## Ru-Ir compound RuIr (P4/nmm, #129)
MGGAC results
density of states within about 0.2 eV of the Fermi energy: 0.864 states/eV per atom
mean Fermi speed: 6.630 10⁵ m/s

## YZnCuSi2 (yttrium zinc copper silicide) (I-4m2, #119)
DFT (LDA) results
theoretical VBM–CBM gap: 0.00 eV

## Li2CaMg3Au6 (Cmmm)
optB88-vdW results
theoretical VBM–CBM gap: 0.00 eV

## La2CrMoO8 (C2)
vdW-DF2 results
total magnetic moment per atom: 0.16 μB/atom

## Ni6SiSb (P4/mmm, #123)
HISS results
theoretical VBM–CBM gap: 0.00 eV

## La2Ag3Zn (Cm)
DFT-PBEsol results
V/N: 22.7 Å^3/atom

## Li2IrSb (lithium iridium antimonide) (F-43m, #216)
SevenNet-0 (machine-learned potential) results
VRH shear modulus G: 20.87 GPa
Hill Young's modulus EH: 58.43 GPa
C11: 106.2 GPa
C12: 93.17 GPa
C44: 43.06 GPa
Poisson's ratio (Voigt–Reuss–Hill average): 0.400

## Al5C3N (P63mc), +3% biaxial strain in the (10-10) plane
DFT-PBEsol results
V/N: 11.8 Å^3/atom
observed: unstrained Al5C3N (P63mc): volume = 11.22 Å³/atom (diffraction)

## NiPtGe2Si2 (R-3m, #166), +2.4% strain applied along the [0001] axis
DFT-HSE06 results
V/N: 15.7 Å^3/atom

## BaSr2NiO4 (C2/c)
DFT-r2SCAN results
formation energy from the elements: -2.41 eV per atom

## ordered Sr2Sn0.5Ge0.5O4 (C2/m, #12)
DFT-PBEsol results
remark: doubtful
hole effective mass (harmonic mean over directions): 1.408 m_e

## KLiCdO2 (P3m1)
TM results
effective mass of electrons: 0.29 m_e

## ZrGeO4 (Cmmm, #65)
SG4 results
hole effective mass (harmonic mean over directions): 1.708 m_e
VRH shear modulus G: 106.9 GPa
Hill Young's modulus EH: 275.5 GPa
Poisson's ratio (Voigt–Reuss–Hill average): 0.289
longitudinal sound speed in the polycrystalline material: 7.965 km s⁻¹

## W-Ni-Cu compound WNi3Cu2 (P4/mmm, #123)
DFT-PBEsol results
lowest ω_opt(Γ) (< 0 if imaginary): 99.63 1/cm
basal-plane resistivity due to electron-phonon scattering at 300 K: 13.24 μΩ-cm
c-axis electron-phonon resistivity at 300 K: 13.68 μΩ-cm
electron-phonon coupling strength λ: 0.283
electron mean free path (EMFP) at 300 K: 8.178 nm

## ordered Zn0.25Cd0.75S0.25Te0.75 (R3m, #160)
PET-OMat-S (machine-learned potential) results
remark: without LO-TO splitting
highest Γ-point phonon frequency: 254 1/cm

## NaTlZnS2 (sodium thallium zinc sulfide) (C2/m, #12)
DFT-r2SCAN results
formation energy from the elements: -0.89 eV per atom